Computed values

monoclinic MnSeTe (space group P2₁/c, No. 14), +2.4% strain along the [001] axis, no transverse cell relaxation | PBEsol | theoretical band gap 0.00 eV
trigonal ordered GaTe₀.₅Se₀.₅ (space group P3m1, No. 156), +2.4% equibiaxial strain in (0001) | HSE06@PBE | theoretical band gap 0.00 eV; vs experiment: GaTe0.5Se0.5 (alloy, monoclinic, C2/m): band gap = 1.8 eV (nanostructure, photoluminescence)
tetragonal SiCO₄ (space group P4/nbm, No. 125) | PBEsol | theoretical band gap 1.01 eV
NaCl-type CuCl | PBE0 | theoretical band gap 2.21 eV; vs experiment: CuCl (F-43m): band gap = 3.4 eV (4 K)
trigonal In₈N₅P₃ (space group P3m1, No. 156), under biaxial strain of +3% in the (0001) plane, other dimensions fixed | PBE | theoretical band gap 0.00 eV
SnS2 (space group I-42d) | GW (G0W0 from PBE) | theoretical band gap 2.92 eV; vs experiment: SnS2 (berndtite, P-3m1): band gap = 2.1 eV
tetragonal RuSnPb₂O₆ (space group P4/mmm, No. 123) | PBEsol | theoretical band gap 0.00 eV
orthorhombic Cd₄PTe₂Br (space group Pmm2, No. 25), +1.6% [100] uniaxial strain | HSE03 | theoretical band gap 0.89 eV
GaSbP2 (space group P3m1), on the lattice of GaAlP2 | r2SCAN | theoretical band gap 0.00 eV
GeSi5C6 (space group P3m1), at 4 GPa | HSE06@PBE | theoretical band gap 2.67 eV
orthorhombic NbZrTi₂Ge₂Si₆ (space group C222, No. 21), +0.8% equibiaxial strain in (010) | PBEsol | theoretical band gap 0.00 eV
cubic TiO₂ (space group Fd-3m, No. 227) | HSE06 | theoretical band gap 4.61 eV; vs experiment: TiO2 (phase not stated): band gap = 3.22 eV
trigonal Lu₂O₂S (space group P-3m1, No. 164) | LAK | theoretical band gap 3.89 eV; vs experiment: optical gap = 4.48 eV (at an unstated temperature, by diffuse reflectance, on a powder)
antiperovskite AlTi₃N, +1% [110] uniaxial strain | HSE06 | theoretical band gap 0.00 eV
tetragonal CrTi₂C₂N (space group I4mm, No. 107) | SCAN | theoretical band gap 0.00 eV
InGaPSb (space group P3m1), +2.4% biaxial strain in the (0001) plane | PBE+D3(BJ) | theoretical band gap 0.00 eV
ordered MoS₁.₅Te₀.₅, 2D sheet, -1.5% in-plane biaxial strain | PBEsol | theoretical band gap 1.29 eV
Mg2ZnO3 (space group P-3m1), +1% biaxial strain in the (0001) plane | GW (G0W0 from PBE) | theoretical band gap 5.40 eV
tetragonal Hf₂SrBaO₆ (space group I-42m, No. 121), under biaxial strain of +2% in the (110) plane, other dimensions fixed | PBEsol0 | theoretical band gap 5.83 eV
SnWSe₄, 2D sheet | LDA | theoretical band gap 0.00 eV
MgSc2C2 (space group P-6m2), +1% biaxial strain in the (0001) plane | LDA | theoretical band gap 0.19 eV
CsRbH2 (space group P4/mmm) | r2SCAN | theoretical band gap 2.49 eV
trigonal ZrHfS₃Se (space group P3m1, No. 156) | PBE0@PBE | theoretical band gap 1.99 eV
Zr3Si3N8 (space group P-6), +1.6% biaxial strain in the (0001) plane | HSE06@PBE | theoretical band gap 3.31 eV
SnZnSe2 (space group R-3m) | MS2 | theoretical band gap 0.00 eV
ThAl (space group Cmcm) | r2SCAN+SOC | theoretical band gap 0.00 eV
Y2O3 (space group P-421c), on the lattice of Bi2O3 | PBEsol | theoretical band gap 3.45 eV; vs experiment: unstrained Y2O3 (cubic, Ia-3): band gap = 5.6 eV
rhombohedral AlScYLaO₆ (space group R3, No. 146) | SCAN | theoretical band gap 5.09 eV
rhombohedral ZrAl₂SrO₆ (space group R32, No. 155), under 8 GPa | HSE06@PBE | theoretical band gap 5.61 eV
monoclinic V₃ZrSi₈ (space group Cm, No. 8) | PBEsol | theoretical band gap 0.00 eV
cubic PbSnBa₂O₆ (space group Fm-3m, No. 225) | PBE | theoretical band gap 0.00 eV
PtSe2, sheet | PBE | theoretical band gap 1.37 eV